r2SCAN predicts that Zn<sub>12</sub>Zr<sub>4</sub>H (space group No. 12) has a formation energy of -0.28 eV/atom.
r2SCAN predicts that Ba3InIrO3 (space group P4/nmm) has a formation energy of -1.98 eV/atom.
r2SCAN predicts that ScMnB2 (space group Pnma) has a formation energy of -0.61 eV/atom.
r2SCAN gives Ta<sub>2</sub>CN (space group No. 194) a formation energy of -0.91 eV/atom.
r²SCAN+rVV10 gives Rh<sub>28</sub>CsTe<sub>4</sub> (space group No. 123) a formation energy of -0.10 eV/atom.
HSE06 gives Zn<sub>2</sub>BiLi<sub>3</sub>O<sub>6</sub> (space group No. 12) a formation energy of -1.51 eV/atom.
r2SCAN gives Li2WO4·H2O (space group Pna21) a formation energy of -1.98 eV/atom.
r2SCAN gives SnMn (space group No. 62) a formation energy of 0.03 eV/atom.
r²SCAN+rVV10 predicts that CsCuHfSe3 (space group Pnma) has a formation energy of -1.31 eV/atom.
r2SCAN predicts that Ru<sub>5</sub>WTi<sub>2</sub>B<sub>2</sub> (space group No. 127) has a formation energy of -0.55 eV/atom.
r2SCAN gives Sc<sub>2</sub>YSi<sub>2</sub> (space group No. 139) a formation energy of -0.70 eV/atom.
Experimentally, GaO(OH) (Pnma) has a formation enthalpy of -705.1 kJ/mol, or -1.827 eV/atom (powder, from solubility measurements and heat-capacity entropy). r²SCAN+rVV10 gives gallium oxyhydroxide (GaO(OH)) (space group No. 160) a formation energy of -1.75 eV/atom.
r2SCAN gives AgCuPd<sub>2</sub> (space group No. 123) a formation energy of -0.04 eV/atom.
r2SCAN predicts that BAs<sub>3</sub>N (space group No. 1) has a formation energy of -0.52 eV/atom.
r²SCAN+U predicts that Ba<sub>4</sub>Fe<sub>4</sub>MoO<sub>32</sub>S<sub>7</sub> (space group No. 1) has a formation energy of -2.09 eV/atom.
r2SCAN predicts that Nb<sub>4</sub>HfBa<sub>2</sub>O<sub>9</sub> (space group No. 123) has a formation energy of -2.97 eV/atom.